Calculated properties

[SevenNet-l3i5 (machine-learned potential)] orthorhombic Ag2SiO3 (space group No. 63): cell volume per atom = 15.5 Å3/atom [expt.: Ag2SiO3 (P212121): volume 13.35 Å³/atom (diffraction)]
[SevenNet-0 (machine-learned potential)] Ti2InN MAX phase: cell volume per atom = 14.6 Å3/atom
[SevenNet-l3i5+D3(BJ) (machine-learned potential)] trigonal InGa3Se3S (space group No. 156): cell volume per atom = 25.1 Å3/atom
[PET-OMAD-S (machine-learned potential)] Cd2AuAg (space group Fm-3m): cell volume per atom = 18.1 Å3/atom [expt.: volume 18.35 Å³/atom (diffraction)]
[MACE-MPA-0 (machine-learned potential)] SnSiC2 (space group P3m1), -1.5% biaxial strain in the (0001) plane: cell volume per atom = 13.3 Å3/atom
[SCAN] LaLuO3 (space group P3m1): cell volume per atom = 14.3 Å3/atom
[DFT-PBEsol] AgInS2 (space group Fdd2): cell volume per atom = 23.8 Å3/atom [expt.: AgInS2 (R-3m): volume 19.76 Å³/atom (diffraction)]
[DFT-PBEsol] orthorhombic Y2PF3 (space group No. 65), under 6 GPa: cell volume per atom = 21.5 Å3/atom
[DFT-PBEsol] spinel Co3S4, (001) plane strained biaxially by +2.25%: cell volume per atom = 13.9 Å3/atom [expt.: unstrained Co3S4 (Fd-3m): volume 14.84 Å³/atom (diffraction)]
[PBEsol+D3(BJ)] cubic RbBr (space group No. 221), (001) plane strained biaxially by +2%: cell volume per atom = 32.6 Å3/atom [expt.: unstrained RbBr (Fm-3m): volume 40.65 Å³/atom (diffraction)]
[PBE+D3(BJ)] hexagonal ordered W0.5Mo0.5Te2 (space group No. 187): cell volume per atom = 24.2 Å3/atom
[PET-MAD-S 1.6 (machine-learned potential)] Ti3AlC2 MAX phase: cell volume per atom = 12.8 Å3/atom
[PET-OMat-S (machine-learned potential)] LiFeC2O6 (space group R32): cell volume per atom = 10.1 Å3/atom
[Tersoff (force field)] GeSi2 (space group Imma), at 3 GPa: cell volume per atom = 20.2 Å3/atom
[PBE+U] Ba5V3Ni2O15 (space group P-3m1): cell volume per atom = 13.7 Å3/atom
[DFT (LDA)] orthorhombic Ba3Al2Si2 (space group No. 71): cell volume per atom = 29.3 Å3/atom [expt.: volume 29.86 Å³/atom (diffraction)]
[DFT-PBE] orthorhombic GeSc2SeTe3 (space group No. 44), (100) plane strained biaxially by +1.5%: cell volume per atom = 28.9 Å3/atom
[DFT-PBEsol] CdZnGa4O8 (space group F-43m), +3% uniaxial strain along [001]: cell volume per atom = 11.0 Å3/atom
[PET-OMat-S (machine-learned potential)] rock-salt SiC (space group Fm-3m), +3.6% uniaxial strain along [111]: cell volume per atom = 8.7 Å3/atom [expt.: unstrained SiC (R3m): volume 10.34 Å³/atom (diffraction)]
[GFN1-xTB (tight binding)] monoclinic ordered Ge0.75Si0.25 (space group No. 8), (001) plane strained biaxially by -1.5%: cell volume per atom = 23.3 Å3/atom
[PET-OMat-S (machine-learned potential)] monoclinic ordered NbAs0.25P0.75 (space group No. 5), under uniaxial strain of -2.4% in the [010] direction: cell volume per atom = 16.4 Å3/atom
[DFT-PBE] zinc-blende CdTe (space group F-43m): cell volume per atom = 35.9 Å3/atom [expt.: volume 34.01 Å³/atom (diffraction)]
[AM05] tetragonal NiCu2Zn (space group No. 123): cell volume per atom = 11.4 Å3/atom [expt.: volume 12.01 Å³/atom (diffraction)]
[rigid-ion Morse (force field)] trigonal MgZn2O3 (space group No. 156), (0001) plane strained biaxially by +0.75%: cell volume per atom = 11.9 Å3/atom
[optB88-vdW] B2 ScAl (space group No. 221), (001) plane strained biaxially by -1.5%: cell volume per atom = 19.1 Å3/atom
[DFT-PBE] tetragonal YV4Al8 (space group No. 139): cell volume per atom = 16.6 Å3/atom
[PET-MAD-S 1.6 (machine-learned potential)] monoclinic CoNiSi2 (space group No. 4), under uniaxial strain of +2% in the [001] direction: cell volume per atom = 10.8 Å3/atom
[SevenNet-0 (machine-learned potential)] rhombohedral ScHfC2 (space group No. 166): cell volume per atom = 12.8 Å3/atom
[PET-OMat-S (machine-learned potential)] tetragonal ordered GeS0.2Te0.8 (space group No. 139), under 1 GPa: cell volume per atom = 25.4 Å3/atom
[PBE+U] orthorhombic EuIr2B2 (space group No. 70): cell volume per atom = 15.4 Å3/atom [expt.: volume 14.99 Å³/atom (diffraction)]
[MACE-MPA-0 (machine-learned potential)] monoclinic ordered Mg0.25Zn0.75O (space group No. 6), under 2 GPa: cell volume per atom = 12.2 Å3/atom
[MACE-MPA-0 (machine-learned potential)] orthorhombic AlTaO4 (space group No. 36), under 10 GPa: cell volume per atom = 11.4 Å3/atom [expt.: AlTaO4 (C2/m) at ambient pressure: volume 11.73 Å³/atom (diffraction)]